Calculated properties

[PBE+D3(BJ)] BiSbSeTe2 (R3m), sheet, 1 layer: hole effective mass (harmonic mean over directions) = 0.284 m_0
[HSE06] SnGe2O6 (C2/c, #15): calculated largest gap near EF = 4.224 eV, calculated electronic gap between occupied and empty levels = 4.224 eV
[PBEsol] Ti4Ge2Ni3Si3 (C2, #5): ΔHf = -0.44 eV/atom
[PBE] Be2AlNi3 (P-3m1, #164): free-carrier plasma energy in the c direction = 6.684 eV, directionally averaged resistivity–mean free path product = 6.858 10⁻¹⁶ Ω m², ρ0λ within the basal plane = 7.050 10⁻¹⁶ Ω m², product of resistivity and electron mean free path along the c direction = 6.504 10⁻¹⁶ Ω m², mixing energy relative to BeNi and AlNi in the Pm-3m structure = 57.36 meV/atom, Poisson's ratio (Voigt–Reuss–Hill average) = 0.368
[PBEsol] VTiSi2 (010) surface (Cmmm, #65), 4.2 Å thick film: surface energy σ = 1.42 J/m²
[PET-MAD-S 1.6 (machine-learned potential)] ordered Ta0.5Nb0.5Te4 (100) surface (P422, #89), 19.9 Å thick film: surface energy σ = 0.06 J/m²
[LAK] monoclinic WO3 (P21/c), neutral O vacancy (site 2 of 6), 32-atom cell, W-rich (remark: doubtful: it includes the strain energy of another functional's geometry): E_form = 1.79 eV
[PBE] rock salt ZrN (110) surface, 4.8 Å thick film (remark: doubtful: it includes the strain energy of another functional's geometry): surface energy σ = 2.67 J/m²
[PBE] AlBN2, (11-20) film, about 9 Å thick ({110} on the underlying cubic axes), with Sb for the outermost N: mean distance to the closest neighbouring atom = 1.668 angstrom, z_max − z_min of the atomic positions = 9.788 angstrom, minimum distance d_min from a substitution site to any atom in the rest of the slab = 2.327 angstrom
[LDA] WMoSSe3 (Pmn21), sheet, 2 layers (remark: doubtful): electron affinity = 3.98 eV
[PBEsol] AlAs, (11-20) film, about 9 Å thick, with P for the outermost As: D(E) averaged from about 0.2 eV below to about 0.2 eV above EF = 0.278 states/eV per atom
[optB88-vdW] Cs4As3Cl3 (Cm): calculated bandgap energy = 0.41 eV
[LDA] In3P2As (11-20) surface (P3m1, #156), 6.3 Å thick film: ionization energy = 5.26 eV
[rev-vdW-DF2] ordered W0.5Mo0.5Se1.5Te0.5 (P3m1, #156), substitutional Cr on the Mo site, 1 out of 4 (remark: doubtful): ΔE_sub = 0.67 eV
[PBEsol] CoPtNi2Si4 (100) surface (P2_1/m, #11), 7.7 Å thick film: D(E) averaged from about 0.2 eV below to about 0.2 eV above EF = 0.448 states/eV per atom
[PBE] L10 NiMn: lattice parameter a = 2.873 angstrom, c-axis length = 3.015 angstrom, calculated density = 7.583 g/cm3, mean distance to the closest neighbouring atom = 2.530 angstrom, mean interatomic distance between nickel and its 8 nearest neighbouring atoms = 2.530 angstrom [lab value: a = 2.6, c = 3.55 Å (L1_0, small primitive tetragonal cell)]
[PBE] TiRuO4 (Cmmm, #65), substitutional N on the O site (next to 2 Ru and 1 Ti), 25% N-doped: lattice parameter a = 6.563 angstrom, b-axis length = 6.954 angstrom, c-axis length = 2.986 angstrom, average distance from the dopant site to its 3 nearest neighbors = 2.056 angstrom, atomic volume change ΔΩ/Ω0 = 5.266 %
[PBE] ordered Ge0.5Si0.5O2 (100) surface (Cmmm, #65), 9.2 Å thick film: mean distance to the closest neighbouring atom = 1.784 angstrom, film thickness (nucleus to nucleus) = 8.646 angstrom, separation of the closest pair of atoms = 1.707 angstrom
[LDA] orthorhombic GeS (Pnma), sheet, 2 layers: calculated bandgap energy = 1.03 eV [lab value: GeS (Pnma): band gap 1.6 eV (nanostructure, 60 layers, absorption edge)]
[PBE] Si2GeS6 (C2, #5): electron effective mass = 0.63 m_0
[LDA] Y3GaAlN5 (Cm, #8) (remark: doubtful: it includes the strain energy of another functional's geometry): ΔHf = -1.47 eV/atom
[PBE0@PBE] ordered In0.5Ga0.5S0.5Se0.5 (R3m, #160): calculated minimum direct band gap = 2.159 eV
[HSE06] PtSSe (P3m1, #156), neutral H interstitial defect, supercell size: 24 atoms (remark: doubtful): total magnetic moment per cell = 0.000 Bohr magnetons, maximum local spin moment = 0.000 Bohr magnetons
[HSEsol] SnBiSbTe4 (R3m, #160), 2D slab, thickness 1 layer (remark: doubtful): ionization energy = 5.30 eV
[LDA] 2H-SnS2 (P-3m1), sheet, 2 layers: ionization energy = 6.82 eV [lab value: SnS2 (P-3m1): ionisation energy 6.44 eV (single crystal, 300 K, slight surface contamination, possible band bending, XPS)]
[revPBE] Mg4Zn3O7 (C2/m), (100) surface, 9.5 Å film: calculated minimum direct band gap = 2.483 eV
[PBEsol] D022-TiGa3 (100) surface (I4/mmm, #139), 3.8 Å thick film: D(E) averaged from about 0.2 eV below to about 0.2 eV above EF = 0.822 states/eV per atom
[PET-MAD-S 1.6 (machine-learned potential)] CsRbZrF6 (P3m1): shear sound speed (polycrystalline) = 1.780 km/s, Debye temperature ΘD from the average sound velocity = 223.6 K
[PBE+D3(BJ)] InGa2As3 (100) surface (Imm2, #44), 8.2 Å thick film: electron affinity = 3.85 eV
[PBE] orthorhombic NiGe (100) surface, 10.8 Å thick film: work function φ = 4.62 eV
[r2SCAN] Al3P2As (Imm2), neutral P interstitial, 30-atom cell: calculated largest gap near EF = 1.018 eV, calculated electronic gap between occupied and empty levels = 0.000 eV
[HSE06] H4FeMnO4 (P2/m), sheet, 2 layers (remark: not the ground state): ionization energy = 2.84 eV